Simulation summary

At the MEAM (force field) level, MoPd7 (I4/mmm, tetragonal) (-0.75% biaxial strain in the (100) plane) shows a strain energy per atom of 0.872 meV per atom and an average in-plane normal stress (+ tensile, − compressive) of -1.284 GPa.
At the DFT-PBEsol level, Cu2HPS4 (P1, triclinic) shows an a-axis length of 4.974 Å, a b lattice parameter of 5.077 Å, a lattice constant c of 6.202 Å, a crystal density of 3.685 g/cm^3 and an average distance from each atom to its closest neighbor of 1.936 Å.
According to OFR2, CoPd2Si4Ti (Pm, monoclinic) (remark: doubtful: it includes the strain energy of another functional's geometry) has an enthalpy of formation of -0.43 eV per atom.
At the DFT-r2SCAN level, V5Zr4 (I4/mmm, tetragonal) (on the lattice of Ta4V5) (remark: doubtful: the cells may be in different spin or electronic states, so their differences needn't come from the stated change) shows a density of states N(E) averaged over approximately EF ± 0.2 eV of 1.308 states/eV per atom.
According to DFT-HSE06, Al2Ga2S5Se (C2, monoclinic) (-1.5% biaxial strain in the (001) plane) has a calculated band-gap energy of 2.00 eV.
According to AM05, CsLi2I3 (P-4m2) (remark: doubtful) has a hole effective mass (harmonic mean over directions) of 1.820 m₀.
According to DFT-PBEsol, C2N2TiV3 (P-6m2, hexagonal) has a cell volume per atom of 9.1 Å3/atom.
At the DFT-PBEsol level, Li8O8PbSn (Amm2, orthorhombic) shows a hole effective mass (harmonic mean over directions) of 1.489 m₀.
According to PET-MAD-S 1.6 (machine-learned potential), B3Ru2 (P6_3/mmc, hexagonal) has a cell volume per atom of 9.4 Å3/atom. As measured, B3Ru2 (P63/mmc) has a volume of 9.36 Å³/atom (diffraction).
At the rev-vdW-DF2 level, SbICl6 (P-421m) shows an enthalpy of formation of -0.61 eV per atom.
According to M08-SO, CdO7Si2Ti (C2, monoclinic) has a calculated band-gap energy of 8.03 eV.
According to BEEF-vdW, Co5CuTa6 (Immm, orthorhombic) has a calculated band-gap energy of 0.00 eV.
At the rev-vdW-DF2 level, STeTi (P3m1, trigonal) (+2.4% biaxial strain in the (0001) plane) shows a density of states N(E) averaged over approximately EF ± 0.2 eV of 0.481 states/eV per atom, a strain energy per atom of 7.978 meV per atom and an average in-plane normal stress (+ tensile, − compressive) of 2.545 GPa.
At the DFT-r2SCAN level, AlCuMgSe3 (Cm, monoclinic) shows a conduction-band effective mass of 0.18 m₀.
At the DFT-r2SCAN level, F6GeLi2 (R3, rhombohedral) (remark: doubtful) shows a hole effective mass (harmonic mean over directions) of 6.796 m₀.
At the DFT-HSE06 level, In2P4SnZn (Pmm2, orthorhombic) shows a crystal density of 4.588 g/cm^3 and an average distance from each atom to its closest neighbor of 2.468 Å.
At the r²SCANh level, As2CdCoMgO8 (P1, triclinic) (+0.8% biaxial strain in the (001) plane) shows a net magnetization of 0.23 μB/atom.
At the DFT-r2SCAN level, Hf8Pt (I4/mmm, tetragonal) shows a density of states N(E) averaged over approximately EF ± 0.2 eV of 1.357 states/eV per atom.
At the MACE-MPA-0 (machine-learned potential) level, Mo2NbO8 (C2/m, monoclinic) shows a shear modulus (VRH average) of 22.79 GPa, a Young's modulus E in the Hill approximation of 55.63 GPa, a polycrystalline Poisson's ratio ν (Hill average) of 0.220, a longitudinal sound velocity vl (polycrystalline) of 4.116 km/s, an aggregate shear-wave velocity VS of 2.465 km/s and a Debye temperature derived from elastic moduli of 318.2 K.
According to PET-OMat-S (machine-learned potential), CoMn4Ti5 (P4/mmm, tetragonal) has an enthalpy of formation of -0.33 eV per atom.
At the HSE12s+SOC level, AsP2Sb3Sc6 (C2/m, monoclinic) (-1.5% biaxial strain in the (010) plane) shows a calculated band-gap energy of 0.00 eV.
According to DFT-HSE06, Au2In (P63/mmc) (remark: doubtful: it includes the strain energy of another functional's geometry) has an enthalpy of formation of -0.13 eV per atom.
At the LDA (VWN) level, B19 PdTi (Pmma, orthorhombic) shows a density of states N(E) averaged over approximately EF ± 0.2 eV of 1.209 states/eV per atom and an average vF of 2.892 10⁵ m/s.
At the DFT-HSE06 level, Ac2H4O (R-3m, rhombohedral) shows a calculated lowest direct bandgap of 4.071 eV, a shear modulus (VRH average) of 32.40 GPa, a Young's modulus E in the Hill approximation of 85.84 GPa, an elastic stiffness coefficient c11 of 154.0 GPa, an elastic stiffness coefficient c12 of 83.44 GPa and an elastic stiffness coefficient c13 of 34.92 GPa.
At the DFT-PBEsol level, AsPbSc4Te2 (P2/m, monoclinic) shows a cell volume per atom of 23.6 Å3/atom.
At the DFT-PBEsol level, Ag2InGaSe4 (P-3m1) shows an enthalpy of formation of -0.24 eV per atom.
According to DFT-r2SCAN, GaInO3 (P6_1, hexagonal) (remark: doubtful) has a hole effective mass (harmonic mean over directions) of 6.389 m₀.
At the MS-B86bl level, Cu2Ga2La (P4/nmm, tetragonal) (on the lattice of LaRh2Ga2) shows a calculated band-gap energy of 0.00 eV.
According to DFT-r2SCAN, AlTe (Fm-3m, cubic) has a density of states N(E) averaged over approximately EF ± 0.2 eV of 0.433 states/eV per atom and an average vF of 9.942 10⁵ m/s.
According to MS-B86bl, Hg5CrNi2O8 (P4/mmm) has a net magnetization of 0.40 μB/atom.
According to DFT-r2SCAN, Al8CoNi2 (P-1, triclinic) has a Debye temperature derived from elastic moduli of 517.4 K.
According to DFT-r2SCAN, WIr5 (Amm2) (-2.4% biaxial strain in the (100) plane) has a cell volume per atom of 14.0 Å3/atom.